First-principles data

We ran DFT-PBEsol on CaCu2SiS4 (I-42m) and found that its lowest zone-centre optic mode frequency (negative when imaginary) is 55.84 cm⁻¹.

When Ni2Sc2Sn (Cmmm, No. 65) is calculated with DFT-PBEsol, the density of states N(E) averaged over approximately EF ± 0.2 eV is 0.660 states/eV per atom.

We ran rVV10 on GeInTe3 (P-31m, No. 162) (remark: doubtful: the gap is so narrow that the bands may be inverted) and found that its effective mass of electrons is 0.15 m_0.

When NiPtSrZn2 (Cmcm, No. 63) is calculated with vdW-DF3-opt1 (remark: doubtful), the density of states N(E) averaged over approximately EF ± 0.2 eV is 0.347 states/eV per atom.

When AsGa2Te (R-3m, No. 166) is calculated with DFT-PBEsol, the density of states N(E) averaged over approximately EF ± 0.2 eV is 0.332 states/eV per atom, the Fermi-surface average of vF is 9.373 10⁵ m/s, the arithmetic mean of the Voigt and Reuss shear moduli is 36.39 GPa, the isotropic Young's modulus in the Voigt–Reuss–Hill (VRH) scheme is 93.03 GPa, the elastic stiffness c11 is 118.2 GPa and the elastic stiffness c12 is 41.64 GPa.

When CuBS2 (I-42d) (+2% biaxial strain in the (110) plane) is calculated with DFT-PBEsol, the lowest zone-centre optic mode frequency (negative when imaginary) is 99.90 cm⁻¹, the average electronic part of the relative permittivity is 8.656 and the long-wavelength index of refraction (isotropic average) is 2.942.

When Co2MnSb (Fm-3m) (on the lattice of Co2MnGa) is calculated with DFT-HSE06, the calculated band gap is 0.00 eV.

When Zr2TiSnS6Se2 (Cm) is calculated with DFT (LDA) (remark: doubtful: the cell and its end members may not have kept one structure), the ΔE_mix vs. P3m1 ZrTiS3Se and P3m1 ZrSnS3Se is 26.55 meV/atom.

When Al2As2Ba (R-3m, No. 166) is calculated with MACE-MPA-0 (machine-learned potential), the B0 is 53 GPa.

We ran DFT-PBEsol on AsGaSSe3 (P1, No. 1) (remark: without LO-TO splitting) and found that its ω_max(Γ) is 371 cm⁻¹.

When orthorhombic lanthanum scandium oxide (+1.6% biaxial strain in the (001) plane, other dimensions held) is calculated with DFT-HSE06, the calculated band gap is 5.83 eV. In experiments on unstrained LaScO3 (Pnma), the band gap is 6.0 eV (onset of optical conductivity).

We ran DFT-r2SCAN on NaHf2N3 (P-3m1) and found that its mean atomic volume is 12.6 Å³/atom.

We ran DFT-r2SCAN on B5P3AsSb (R3m) (+3.6% shear strain between [1-100] and [0001]) and found that its strain energy Es is 6.635 meV/atom and its shear stress component is 4.384 GPa.

We ran DFT-PBEsol on B2 PdAl (Pm-3m) (+2.4% biaxial strain in the (001) plane, other dimensions held) and found that its lowest zone-centre optic mode frequency (negative when imaginary) is 207.1 cm⁻¹.

We ran DFT-PBEsol on SrCuZn (P4/nmm) and found that its bulk resistivity × MFP, c direction is 29.57 10⁻¹⁶ Ω m².

We ran SCAN on Al2Na2S3Se (C2, No. 5) (remark: doubtful: it includes the strain energy of another functional's geometry) and found that its heat of formation is -1.40 eV atom⁻¹.

When cubic BaSnO3 (Pm-3m) is calculated with DFT-HSE06, the mean atomic volume is 14.0 Å³/atom. Measurements on BaSnO3 (Pm-3m) find a volume of 13.87 Å³/atom (diffraction).

When MgPb2SSnTe3 (Pm, No. 6) is calculated with DFT-r2SCAN (remark: doubtful: the cell and its end members may not have kept one structure), the ΔE_mix vs. P2/m MgPb2SnTe4 and P2/m MgPb2SnS4 is 9.888 meV/atom.

We ran optB86b-vdW on CdCsLiO2 (P3m1, No. 156) and found that its mean atomic volume is 17.0 Å³/atom.

When Ag2Cl6NaSc (R-3, No. 148) is calculated with DFT-HSE06 (remark: doubtful: it includes the strain energy of another functional's geometry), the ΔE_mix vs. R-3 Na3ScCl6 and R-3 Ag3ScCl6 is -5.176 meV/atom.

We ran DFT (LDA) on I4Na2Sr (C2/m, No. 12) and found that its directional harmonic mean hole mass ⟨1/mh*⟩⁻¹ is 0.960 m_0.

When ordered Si0.5Ge0.5O2 (Cc, No. 9) (-0.8% biaxial strain in the (001) plane) is calculated with DFT-r2SCAN, the perpendicular strain ε⊥ along the (001) normal is 0.216 %.

We ran DFT (LDA) on Sb2SnTe4 (R-3m, No. 166) (remark: without LO-TO splitting) and found that its ω_max(Γ) is 166 cm⁻¹. As measured, it has a highest zone-centre phonon of 162.4 cm⁻¹ (rhombohedral septuple-layer, single crystal, 300 K, Raman).

We ran r2SCAN-L on AuGaTe2 (P1, No. 1) (remark: doubtful: it relaxed to a cell whose proportions differ from the given one's by over 8%) and found that its mean atomic volume is 31.4 Å³/atom.